Cl3HgK [No. 221] was studied in HSE06 (remark: without LO-TO splitting), where its highest zone-center phonon frequency equals 221 cm⁻¹.
AsGa2Sb [No. 187] (on the lattice of Al2SbAs) was studied in LDA, where its density of states within about 0.4 eV of the Fermi level equals 0.426 states/eV per atom.
Au7Pt3 [No. 38] was studied in EAM (force field), where its volume equals 16.4 Å³ per atom.
Within HSE06, InPS2Se2 [No. 1] (remark: doubtful) is found to have a mean electron effective mass of 0.33 electron masses.
Ti2WZr [No. 123] was studied in EAM (force field), where its bulk modulus equals 156 GPa.
Within MS2, La2Ni3 [No. 64] is found to have a density of states within about 0.2 eV of the Fermi level of 0.812 states/eV per atom.
ferroelectric KDP (H2KO4P) was studied in HSE06+BSE, where its binding energy of the lowest direct exciton equals 1.478 eV and its refractive index at 589 nm with excitons equals 1.555. As measured, H2KO4P (tetragonal, I-42d) has a refractive index of 1.51 (298 K).
MgSn4Te5 [No. 87] was studied in LAK, where its calculated smallest direct gap equals 1.002 eV.
As8Ga3In5 [No. 25] (Pmm2 order with 54% unlike pairs) was studied in HSE06, where its calculated band gap equals 0.55 eV.
As4BIn5P2 [No. 99] was studied in r²SCAN, where its formation energy equals 0.13 eV per atom.
Within r²SCAN, BaGa2Se2Te2 [No. 66] (remark: without LO-TO splitting) is found to have a highest zone-center phonon frequency of 263 cm⁻¹.
Within PET-OMat-S (machine-learned potential), Co3Ni4 [No. 146] is found to have a volume of 10.8 Å³ per atom.
Fe2Ni7 [No. 189] (+2.4% biaxial strain in the (10-10) plane) was studied in r²SCAN, where its density of states within about 0.2 eV of the Fermi level equals 0.850 states/eV per atom, its spin polarisation near the Fermi level equals -66.65 %, its largest spin moment on one atom equals 3.014 μB, its energy relative to the unstrained cell equals 12.58 meV/atom and its mean in-plane stress, positive in tension equals 7.368 GPa.
InAl4N2P3 [I-4m2] was studied in r²SCAN+D4, where its reflectance at 589 nm equals 24.64 %, its refractive index at 589 nm equals 2.959, its extinction coefficient at 589 nm equals 0.184, its refractive index at 193 nm equals 2.201 and its extinction coefficient at 193 nm equals 2.398.
Ag3AuHg2O8 [No. 2] was studied in r²SCAN+D3(BJ), where its calculated band gap equals 0.94 eV.
CaFeO6Sb2 [No. 146] (on the lattice of CaFeBi2O6) was studied in r²SCAN, where its onset of strong absorption (10 per μm) equals 2.367 eV, its reflectance at 589 nm equals 21.16 %, its refractive index at 589 nm equals 2.700, its extinction coefficient at 589 nm equals 0.093, its refractive index at 193 nm equals 2.086 and its extinction coefficient at 193 nm equals 1.169.
α-oxygen (O) (+2% uniaxial strain along [010], other dimensions held) was studied in r²SCAN+D3(BJ) (remark: doubtful: two programs disagree under rVV10), where its calculated band gap equals 2.45 eV.
Within vdW-DF-cx, C4Cl3CoO4Si [No. 146] (+0.75% uniaxial strain along [11-20]) (remark: doubtful) is found to have a mean electron effective mass of 7.94 electron masses.
MnB [Cmcm] (+2% biaxial strain in the (001) plane) was studied in r²SCAN (remark: doubtful), where its volume equals 8.6 Å³ per atom. Experiment gives unstrained MnB (Pnma) a volume of 8.59 Å³/atom (300 K, diffraction).
Co4MnPt [No. 65] was studied in HSE06, where its volume equals 13.1 Å³ per atom.
CdCu2SnTe4 [No. 25] was studied in PET-MAD-S 1.6 (machine-learned potential), where its shear modulus (Hill average) equals 16.03 GPa, its Young's modulus (Hill average) equals 43.06 GPa, its Poisson's ratio (Hill average) equals 0.343, its longitudinal speed of sound in a polycrystal equals 3.363 km/s, its transverse speed of sound in a polycrystal equals 1.643 km/s and its elastic Debye temperature equals 176.1 K.
MgMnSn2O6 [R3] was studied in r²SCAN, where its formation energy equals -2.09 eV per atom.
Ni4Pd3 [No. 139] was studied in r²SCAN, where its net magnetic moment equals 0.56 μB per atom.
Within TM, AlB2-type B2Cr is found to have a volume of 7.6 Å³ per atom. Experiment gives B2Cr (P6/mmm) a volume of 7.82 Å³/atom (diffraction).